First-principles data

Task: estimate the mBJ result for P2Se5 [P21/c] (on the r2SCAN+rVV10 structure).
Answer: calculated band-gap energy 1.56 eV

In experiments on ThO2 (Fm-3m), the band gap is 5.4 eV (fluorite (cubic), single crystal, spectroscopic ellipsometry).
Task: estimate the HSE06 with spin-orbit coupling result for cubic ThO₂ [Fm-3m] (on the r2SCAN structure).
Answer: calculated band-gap energy 6.10 eV

As measured, Li3N (P6/mmm) has a band gap of 2.2 eV (300 K).
Task: estimate the HSE06+D3 result for hexagonal Li₃N [P6/mmm].
Answer: calculated band-gap energy 2.08 eV

When PtAs2 (Pa-3) is measured, the band gap is 0.8 eV (thermal gap).
Q: What does revPBE give for cubic PtAs₂ [Pa-3]?
A: The calculated band-gap energy is 0.00 eV.

Experimentally, ZrGeTe4 (Cmc21) has a band gap of 0.5 eV (photoresponse onset).
Task: estimate the PBE0 result for orthorhombic ZrGeTe₄ [Cmc2₁] (on the r2SCAN+rVV10 structure).
Answer: calculated band-gap energy 1.33 eV

Experiment gives Ba3GeS5 (Pnma) a band gap of 3.0 eV (orthorhombic, single crystal).
Task: estimate the r2SCAN0 result for orthorhombic Ba₃GeS₅ [Pnma].
Answer: calculated band-gap energy 4.22 eV

Experimentally, ZrSe2 (P-3m1) has a band gap of 1.2 eV.
Q: What does HISS give for 1T-ZrSe₂ (on the r2SCAN+rVV10 structure)?
A: The calculated band-gap energy is 1.28 eV.

Measurements on NaAsS2 (P21/c) find a band gap of 2.23 eV.
Q: What does r2SCAN+D3 give for NaAsS2 [P21/c]?
A: The calculated band-gap energy is 1.54 eV.

When PbBr2 (Pnma) is measured, the optical gap is 3.93 eV (8 K, two-photon excitation spectroscopy).
Task: estimate the G0W0@PBE result for cotunnite-type PbBr2 [Pnma] (on the r2SCAN+rVV10 structure).
Answer: calculated band-gap energy 4.44 eV

Q: What does HSE06+D3 give for monoclinic ZnWO₄?
A: The calculated band-gap energy is 4.53 eV.

Q: What does PBE0 give for lithiophilite (LiMnPO₄)?
A: The calculated band-gap energy is 6.11 eV.

Task: estimate the PBE+U result for monoclinic K₃Cr₂P₃S₁₂ [P2₁/c] (remark: it relaxed far from the starting structure).
Answer: calculated band-gap energy 1.74 eV

In experiments on K3NaSn3Se8 (tetragonal), the band gap is 2.2 eV.
Task: estimate the evGW0 result for tetragonal K₃NaSn₃Se₈ [P4/nbm] (on the r2SCAN+rVV10 structure).
Answer: calculated band-gap energy 3.15 eV

As measured, ZnGa2Se4 (I-4) has a band gap of 2.47 eV (powder, 295 K, diffuse reflectance).
Task: estimate the PBE0 result for defect chalcopyrite ZnGa2Se4 [I-4] (on the r2SCAN structure).
Answer: calculated band-gap energy 3.15 eV

Q: What does optB88-vdW give for 3R-ZrCl₂?
A: The calculated band-gap energy is 0.83 eV.

Task: estimate the HSE06 result for Cs2AgInCl6 double perovskite [Fm-3m].
Answer: calculated band-gap energy 2.58 eV

When In(OH)3 (cubic, Im-3) is measured, the band gap is 4.99 eV (powder, UV-vis diffuse reflectance).
Q: What does LAK give for In(OH)3 [R-3]?
A: The calculated band-gap energy is 3.61 eV.

Q: What does B3LYP give for CdI2-type FeI₂ (on the r2SCAN+U+rVV10 structure)?
A: The calculated band-gap energy is 2.42 eV.

Task: estimate the RPBE result for orthorhombic Ni₃(BO₃)₂ [Pnnm].
Answer: calculated band-gap energy 1.15 eV

As measured, Al2O3 (R-3c) has a band gap of 8.8 eV (α, direct).
Q: What does optB86b-vdW give for corundum (Al₂O₃)?
A: The calculated band-gap energy is 6.11 eV.

Task: estimate the G0W0@r2SCAN result for tetragonal Na₃MoO₄Cl [P4/nmm] (on the r2SCAN structure).
Answer: calculated band-gap energy 7.49 eV

In experiments on LaPO4 (P21/c), the band gap is 8.7 eV.
Task: estimate the HSE06 result for monazite LaPO₄.
Answer: calculated band-gap energy 7.47 eV

In experiments on Cu2ZnGeS4 (I-4), the band gap is 2.25 eV (single crystal, spectroscopic ellipsometry at room temperature).
Task: estimate the HSE06 result for kesterite-type Cu₂ZnGeS₄.
Answer: calculated band-gap energy 2.00 eV

In the lab, ZnSb (Pbca) shows a band gap of 0.5 eV (orthorhombic, indirect).
Task: estimate the evGW0 result for orthorhombic ZnSb (on the r2SCAN structure).
Answer: calculated band-gap energy 0.61 eV

Experimentally, Cs3Sb2Cl9 (P321) has an optical gap of 2.86 eV (single crystal, 295 K, UV-vis absorption edge).
Task: estimate the HSE06 result for α-Cs₃Sb₂Cl₉ [P321] (on the r2SCAN+rVV10 structure).
Answer: calculated band-gap energy 2.90 eV

Experimentally, AgBr (Fm-3m) has a band gap of 2.5 eV (powder, UV-vis diffuse reflectance).
Q: What does optB86b-vdW give for B1 AgBr?
A: The calculated band-gap energy is 0.60 eV.

Task: estimate the HSEsol result for hexagonal Na₂O₂ [P-62m].
Answer: calculated band-gap energy 4.03 eV

Measurements on BaHgSe2 (Pmc21) find a band gap of 1.56 eV (optical diffuse reflectance spectroscopy).
Task: estimate the PBE0 result for orthorhombic BaHgSe₂ [Pmc2₁] (on the r2SCAN+rVV10 structure).
Answer: calculated band-gap energy 2.15 eV

Task: estimate the G0W0@PBE result for zircon-type YAsO₄ [I4₁/amd] (on the r2SCAN structure).
Answer: calculated band-gap energy 6.81 eV

Measurements on CdGeP2 (I-42d) find a band gap of 1.8 eV (0 K).
Task: estimate the revPBE result for chalcopyrite CdGeP₂.
Answer: calculated band-gap energy 0.58 eV

Task: estimate the PBE0 result for Ca3ZrSi2O9 [P21/c].
Answer: calculated band-gap energy 7.13 eV

In the lab, KCu3S2 (C2/m) shows a band gap of 1.46 eV (powder, UV-vis absorption).
Task: estimate the r2SCANh result for monoclinic KCu₃S₂ [C2/m].
Answer: calculated band-gap energy 1.43 eV